Pd₂AgSn in #123 was studied in MACE-MPA-0 (machine-learned potential), where its C44 equals 37.22 GPa and its ν (Hill average) equals 0.410.
Within LAK, MgY2Li in P4mm is found to have a V/N of 28.0 Å³ per atom.
MnTe in #36 (+2.4% uniaxial deformation along [100]) was studied in DFT-HSE06, where its frequency of the highest optical mode at Γ in the computed cell equals 188.1 1/cm, its maximum site-projected spin moment equals 4.622 Bohr magnetons, its strain energy equals 2.060 meV atom⁻¹ and its uniaxial stress (tension positive) equals 0.851 GPa. As measured, MnTe (P63/mmc) has an ordered moment of 4.62 μB (for Mn, at 2 K, by neutron diffraction, on a single crystal).
Y₂Cl₃I₃ in #174 was studied in DFT-PBEsol, where its E_form equals -1.96 eV/atom.
ScIrSn in #216 was studied in DFT-HSE06, where its C44 equals 31.34 GPa, its ν (Hill average) equals 0.368, its polycrystalline longitudinal elastic wave velocity vl equals 4.376 km/s, its speed of sound (shear waves, polycrystal) equals 2.000 km/s and its Debye temperature derived from elastic moduli equals 242.7 K.
Within vdW-DF-cx, Nb₄MoN₅ in #38 is found to have an electronic density of states near the Fermi level (within about 0.2 eV) of 0.272 states/eV per atom.
Within DFT-PBEsol, wurtzite MgSe in #186 (-0.75% uniaxial deformation along [11-20]) is found to have a strain energy of 0.196 meV atom⁻¹ and a uniaxial stress (tension positive) of -0.309 GPa.
W3Mo3Pt2 in P-4m2 was studied in DFT (LDA), where its electronic density of states near the Fermi level (within about 0.2 eV) equals 0.781 states/eV per atom.
Within SevenNet-0+D3(BJ) (machine-learned potential), Cu₂Al₂SeSTe₂ in #5 (-1.5% uniaxial deformation along [010]) is found to have a V/N of 22.9 Å³ per atom.
Within DFT-HSE06, PtSi2 in Fm-3m is found to have a V/N of 15.8 Å³ per atom.
SnSi₃O₈ in #71 was studied in revTPSS (remark: doubtful: it includes the strain energy of another functional's geometry), where its E_form equals -2.35 eV/atom.
Within N12, V₆CuAg₃ in #38 is found to have a V/N of 14.2 Å³ per atom.
Rb₂TiCl₂Br₄ in #12 was studied in DFT-PBEsol, where its εs equals 11.5.
Hf₂GaN in #160 (at a pressure of 10 GPa) was studied in DFT-r2SCAN, where its electrical resistivity at 300 K equals 20.3 μΩ·cm.
Within DFT-HSE06, Sc₂BiAs in #166 is found to have an electronic density of states near the Fermi level (within about 0.2 eV) of 0.142 states/eV per atom.
tungstenite (WS₂) in #194 (sheared by +6.75% between the [0001] and [1-100] axes) was studied in rVV10 (remark: without LO-TO splitting), where its highest phonon wavenumber at q = 0 (without LO–TO splitting) equals 420 1/cm. Experiment gives unstrained WS2 (P63/mmc) a highest zone-centre phonon of 438.3 cm⁻¹ (powder, 300 K, infrared reflectance).
K₂Pt₃Se₄ in #69 was studied in SevenNet-l3i5 (machine-learned potential), where its V/N equals 28.3 Å³ per atom.
Sc2InAl2GaN6 in Pm was studied in r2SCAN+D3(BJ)-ATM, where its excess enthalpy over a mechanical mixture of Pm Sc₂InGa₃N₆ and Pm Sc₂InAl₃N₆ equals 10.62 meV atom⁻¹.
Within vdW-DF2, ScCdGa in #187 is found to have an electronic density of states near the Fermi level (within about 0.2 eV) of 0.747 states/eV per atom and a mean magnitude of the group velocity on the Fermi surface of 4.193 10⁵ m/s.
PdNiBr6 in R-3 was studied in DFT-PBEsol (remark: not the ground state), where its magnetization M equals 0.13 Bohr magnetons per atom.
Within CAM-B3LYP, NaLiO2 in P63/mmc is found to have a calculated smallest valence-to-conduction band gap at the same k-point of 7.012 eV.
AlB₂ in #191 (-1.2% uniaxial deformation along [11-20]) was studied in MACE-MPA-0 (machine-learned potential), where its frequency of the lowest Γ-point optical mode (negative values denote imaginary frequencies) equals 239.2 1/cm.
KIrS₂ in #160 (+3% axial strain along [0001] at fixed cross-section) was studied in PBEsol+SOC, where its strain energy equals 5.090 meV atom⁻¹ and its uniaxial stress (tension positive) equals 2.669 GPa.
NaRh₃B in #191 was studied in DFT-r2SCAN (remark: doubtful), where its electronic density of states near the Fermi level (within about 0.2 eV) equals 0.915 states/eV per atom.
Within DFT-PBEsol, BeCdZnTe₂Se in #5 is found to have a speed of sound (shear waves, polycrystal) of 2.068 km/s and a Debye temperature derived from elastic moduli of 233.0 K.
rocksalt InAs (under biaxial strain of +2% in the (001) plane) was studied in GFN1-xTB (tight binding) (remark: without LO-TO splitting), where its highest phonon wavenumber at q = 0 (without LO–TO splitting) equals 211 1/cm. Experiment gives unstrained InAs (F-43m) a highest zone-centre phonon of 216.3 cm⁻¹ (Raman line scan).
Within DFT (LDA), ZrTa₂C in #65 (under biaxial strain of +1% in the (001) plane) is found to have an electronic density of states near the Fermi level (within about 0.2 eV) of 0.562 states/eV per atom and a mean magnitude of the group velocity on the Fermi surface of 3.382 10⁵ m/s.
VCuNi in #187 was studied in HISS, where its V/N equals 11.8 Å³ per atom.
Within vdW-DF-cx, NbAgCo3Ni in R3m (+1.5% biaxial strain in the (0001) plane, other dimensions held) is found to have an electronic density of states near the Fermi level (within about 0.2 eV) of 1.115 states/eV per atom, a spin polarisation of the electronic states near the Fermi level of -48.21 % and a maximum site-projected spin moment of 1.063 Bohr magnetons.
Within OFR2, D022 VAl₃ in #139 is found to have a V/N of 14.3 Å³ per atom.
AgGaTe₂ in #115 was studied in DFT-PBEsol, where its Hill shear modulus equals 15.97 GPa, its isotropic Young's modulus in the Voigt–Reuss–Hill (VRH) scheme equals 43.21 GPa, its C11 equals 69.40 GPa, its C12 equals 33.12 GPa, its C13 equals 42.53 GPa and its C33 equals 65.55 GPa.
Within DFT-HSE06, Ga2Se2Te in I41md (-4.5% biaxial strain in the (110) plane) is found to have a calculated smallest valence-to-conduction band gap at the same k-point of 2.379 eV, a strain energy of 17.47 meV atom⁻¹ and a direction-averaged in-plane stress σip (positive for tension) of -2.264 GPa.